First-principles data

Formula, Symmetry, Case, Theory, Remark, Result, measured
Cd2HgZn3Se6, No. 156, -, B3LYP, -, calculated maximum gap around the Fermi energy 1.400 eV; calculated HOMO-LUMO gap 1.400 eV, -
La2PoH4, R-3m, -, r2SCAN+D3(BJ)-ATM, -, calculated maximum gap around the Fermi energy 1.845 eV; calculated HOMO-LUMO gap 1.845 eV, -
Cd5HgS3Se3, Cm, "neutral Hg-on-Cd antisite (site 2 of 5), 36-atom cell", HSE06, -, calculated maximum gap around the Fermi energy 1.342 eV; calculated HOMO-LUMO gap 1.342 eV, -
ordered Na0.5Li0.5BaH3, No. 123, "Cd_Na, on 1 of 4 sublattice sites", r2SCAN+D3(BJ), -, calculated maximum gap around the Fermi energy 2.676 eV; calculated HOMO-LUMO gap 0.000 eV, -
Pb4Cd3SnSe8, No. 6, -, EV93, -, calculated maximum gap around the Fermi energy 0.478 eV; calculated HOMO-LUMO gap 0.478 eV, -
Li2TlI3, No. 115, "Hg_Tl, on 1 of 4 sublattice sites", HSE06, "doubtful: a missing or small moment may come from starting with too little spin, or none", calculated maximum gap around the Fermi energy 2.118 eV; calculated HOMO-LUMO gap 0.000 eV; net μ_spin per cell 0.000 μB; largest single-site spin moment (m_max) 0.000 μB, -
K3Au3As2, No. 166, "neutral Vac_As, 32-atom supercell", r2SCAN, -, calculated maximum gap around the Fermi energy 1.234 eV; calculated HOMO-LUMO gap 0.000 eV, -
cinnabar (mercury(II) sulfide), No. 154, "Ir_Hg, on 1 of 12 sublattice sites", HSE06, -, calculated maximum gap around the Fermi energy 1.255 eV; calculated HOMO-LUMO gap 1.255 eV; net μ_spin per cell 1 μB; largest single-site spin moment (m_max) 0.585 μB, "undoped HgS (α (cinnabar, hexagonal), P3121): band gap = 2.0 eV"
ordered GaP0.25As0.375Sb0.375, No. 156, -, r2SCAN0, -, calculated maximum gap around the Fermi energy 0.804 eV; calculated HOMO-LUMO gap 0.804 eV, -
InAlB2N4, Pmm2, "neutral B vacancy, 32-atom cell", HSE06, -, calculated maximum gap around the Fermi energy 1.939 eV; net μ_spin per cell 3 μB; largest single-site spin moment (m_max) 0.529 μB, -
Ga4Al2P3As3, No. 6, "Sn_Al (next to 2 As and 2 P), on 1 of 4 sublattice sites", HSE06, -, calculated maximum gap around the Fermi energy 1.252 eV; calculated HOMO-LUMO gap 0.000 eV, -
zinc-blende CdTe, F-43m, -, DD-RSH-CAM, -, calculated maximum gap around the Fermi energy 1.769 eV; calculated HOMO-LUMO gap 1.769 eV, band gap = 1.56 eV (bulk)
MgLa2TiO6, No. 12, "N_O (5-fold site), on 1 of 18 sublattice sites", r2SCAN, -, calculated maximum gap around the Fermi energy 1.879 eV; calculated HOMO-LUMO gap 0.984 eV, -
La2PbSnO6, No. 146, "Cl_O (3-fold site), on 1 of 24 sublattice sites", HSE06, -, calculated maximum gap around the Fermi energy 2.354 eV; calculated HOMO-LUMO gap 0.000 eV, -
RbAuZnS2, No. 12, -, r2SCANh, -, calculated maximum gap around the Fermi energy 2.804 eV; calculated HOMO-LUMO gap 2.804 eV, -
Rb2ReCl6, No. 225, -, HSE06, not the ground state, calculated maximum gap around the Fermi energy 2.880 eV; calculated HOMO-LUMO gap 2.880 eV; largest single-site spin moment (m_max) 2.133 μB, -
ordered Cd0.875Hg0.125S0.875Se0.125, No. 8, "neutral Vac_Cd (site 2 of 5), 32-atom supercell", RS-DDH, "doubtful: the moment doesn't fit the electron count, so bands are partly filled on this k-mesh", calculated maximum gap around the Fermi energy 1.301 eV; calculated HOMO-LUMO gap 0.000 eV; net μ_spin per cell 0.996 μB; largest single-site spin moment (m_max) 0.253 μB, -
AuAlS2, P42/m, -, PBE0, -, calculated maximum gap around the Fermi energy 4.889 eV; calculated HOMO-LUMO gap 4.889 eV, -
magnesium orthogermanate, No. 141, "Mo_Ge, on 1 of 4 sublattice sites", HSE06, -, calculated maximum gap around the Fermi energy 2.868 eV; calculated HOMO-LUMO gap 2.102 eV; net μ_spin per cell 2 μB; largest single-site spin moment (m_max) 1.627 μB, "Mg2GeO4 (spinel, Fd-3m): optical gap = 5.1 eV (film, spectroscopic ellipsometry)"
Al2B5N7, Cm, "neutral B vacancy (site 2 of 3), 42-atom cell", rVV10, -, calculated maximum gap around the Fermi energy 1.689 eV; calculated HOMO-LUMO gap 0.220 eV, -
Cd3Hg3Se2Te4, No. 1, -, BLYP, -, calculated maximum gap around the Fermi energy 0.327 eV; calculated HOMO-LUMO gap 0.327 eV, -
Cs2TlTiCl6, R-3, "Te substituting for Cl, 1 in 18", HSE06, doubtful, calculated maximum gap around the Fermi energy 2.238 eV, -
Cd6S2Se3Te, P3m1, "neutral Cd vacancy (site 6 of 6), 48-atom cell", r2SCAN, doubtful, calculated maximum gap around the Fermi energy 0.879 eV, -
chalcopyrite CdSiAs2, I-42d, -, HSE06, -, calculated maximum gap around the Fermi energy 1.425 eV; calculated HOMO-LUMO gap 1.425 eV, band gap = 1.55 eV
ScHf2NbO8, No. 5, "N_O (4-fold site), on 1 of 16 sublattice sites", DSH, doubtful, calculated maximum gap around the Fermi energy 2.873 eV, -
ordered Cs0.25Rb0.25Li0.5Br, No. 38, -, r2SCAN, -, calculated maximum gap around the Fermi energy 5.063 eV; calculated HOMO-LUMO gap 5.063 eV, -
Cd6S5Se, No. 157, "neutral Vac_Cd (site 2 of 3), 36-atom supercell", HSE06, -, calculated maximum gap around the Fermi energy 1.537 eV; largest single-site spin moment (m_max) 0.434 μB, -
Pb3SnS4, Amm2, -, LDA, -, calculated maximum gap around the Fermi energy 0.674 eV; calculated HOMO-LUMO gap 0.674 eV, -
Hf3GeO8, No. 10, -, CAM-B3LYP, -, calculated maximum gap around the Fermi energy 7.518 eV; calculated HOMO-LUMO gap 7.518 eV, -
Sr3VN3, Cmcm, "neutral Sr vacancy (site 2 of 2), 28-atom cell", DD-RSH-CAM, doubtful, calculated maximum gap around the Fermi energy 0.868 eV, -
copper(II) metasilicate, No. 51, "Se_O (2-fold site), on 1 of 18 sublattice sites", r2SCAN+rVV10, not the ground state, calculated maximum gap around the Fermi energy 1.374 eV; calculated HOMO-LUMO gap 0.948 eV, "undoped CuSiO3 (dehydrated dioptase, R-3): band gap = 3.52 eV (powder, 300 K, UV-VIS reflectance)"
NiIn2GeO6, No. 146, "Ga_Ge, on 1 of 4 sublattice sites", HISS, -, calculated maximum gap around the Fermi energy 3.312 eV; calculated HOMO-LUMO gap 0.000 eV; net μ_spin per cell 7 μB; largest single-site spin moment (m_max) 1.771 μB, -